Simulation summary

CaPdSi (calcium palladium silicide) [P21/c]
functional: r²SCAN
density of states N(E) averaged over approximately EF ± 0.4 eV: 0.360 states/eV per atom
Voigt–Reuss–Hill shear modulus: 35.20 GPa
isotropic Young's modulus in the Voigt–Reuss–Hill (VRH) scheme: 90.02 GPa
Poisson's ratio (Hill): 0.279
longitudinal acoustic velocity (polycrystalline average): 4.824 km s⁻¹
S-wave velocity of the polycrystalline material: 2.672 km s⁻¹

K5CuAs2 (potassium copper arsenide) [R-3m]
functional: sX-LDA
calculated energy band gap: 0.83 eV

CGe3Pb2Si2 [Cmm2]
functional: MS-B86bl
calculated energy band gap: 0.00 eV

MnPd4CuGa2 [P4/mmm]
functional: LDA
density of states N(E) averaged over approximately EF ± 0.4 eV: 0.416 states/eV per atom
maximum local spin moment: 3.495 μ_B

ordered Zr0.5Ti0.5SeTe [P3m1], under 1.5 GPa pressure
functional: rev-vdW-DF2
density of states N(E) averaged over approximately EF ± 0.2 eV: 0.377 states/eV per atom

ordered BaReRhAs1.5P0.5 [C2], under 4.5 GPa pressure
functional: GGA-PBEsol
atomic volume: 19.9 Å^3/atom

ordered LiAl0.5Ga0.5Te2 [Pc]
functional: GGA-PBEsol
remark: doubtful
electron effective mass m*: 0.48 m0

Nb2PdPtGe2 (niobium palladium platinum germanide) [Pmc21]
functional: MACE-MPA-0 (machine-learned potential)
enthalpy of formation: -0.55 eV per atom

Cd3Dy [Fm-3m]
functional: MACE-MPA-0 (machine-learned potential)
remark: not the ground state; without LO-TO splitting
ω_max(Γ): 127 cm^-1

Cu2ZnGeTe4 [I-4], at 3 GPa
functional: GGA-PBEsol
atomic volume: 25.3 Å^3/atom

ordered Cs0.5K2.5Sb [P3m1]
functional: HSE
remark: doubtful: it includes the strain energy of another functional's geometry
enthalpy of formation: -0.45 eV per atom

HfO14Si3Y4 [R-3m]
functional: r²SCAN
enthalpy of formation: -3.53 eV per atom

SrMnP (strontium manganese phosphide) [P4/nmm], under 4.5 GPa pressure
functional: r²SCAN
remark: doubtful
stiffness matrix element C44: 29.73 GPa
Poisson's ratio (Hill): 0.244
longitudinal acoustic velocity (polycrystalline average): 4.892 km s⁻¹
S-wave velocity of the polycrystalline material: 2.848 km s⁻¹
θD from elastic constants: 344.1 K

Pd3AuSn6 [R-3m]
functional: vdW-DF-C09
density of states N(E) averaged over approximately EF ± 0.2 eV: 0.332 states/eV per atom

La2FeNiO6 (lanthanum iron nickel oxide) [R-3]
functional: SCAN
remark: doubtful: the run may have ended in a false, metastable or unconverged electronic or spin state
net magnetic moment μ: 0.40 Bohr magnetons per atom

Pb3HgTe4 (lead mercury telluride) [P1], ordering with P1 symmetry, 46% of pairs unlike
functional: GFN1-xTB (tight binding)
remark: doubtful
S-wave velocity of the polycrystalline material: 2.159 km s⁻¹
θD from elastic constants: 231.9 K

C6H3I2NTe3 [P-1]
functional: rVV10
enthalpy of formation: 0.22 eV per atom

α-As2Te3 [C2/m]
functional: r²SCAN+D3(BJ)
atomic volume: 29.0 Å^3/atom
measured: volume 28.47 Å³/atom (diffraction)

S6Se2Sn3Ti [R-3m]
functional: TASK
strong optical absorption onset E_onset at 10 μm⁻¹: 1.787 eV
reflectance (589 nm): 26.97 %
refractive index n (λ = 589 nm): 3.012
extinction coefficient k at 589 nm: 0.632
refractive index n (λ = 193 nm): 2.338
extinction coefficient k at 193 nm: 1.566

TiNi6Ge (titanium nickel germanide) [P4/mmm]
functional: BLYP
enthalpy of formation: -0.32 eV per atom

Ta5TiGa2C2 [Amm2]
functional: GGA-PBEsol
K0: 221 GPa

VPt2S6 [R-3], spins alternating (10-10) planes
functional: r²SCAN+rVV10
maximum local spin moment: 1.184 μ_B

OPtS2Sr [Cmcm]
functional: PET-OMat-S (machine-learned potential)
wavenumber of the lowest-lying optical phonon at the Brillouin zone centre (negative if imaginary): -120.2 cm^-1

Al8PAs5Sb2 [R3m], +0.5% biaxial strain in the (11-20) plane
functional: HSE
atomic volume: 24.2 Å^3/atom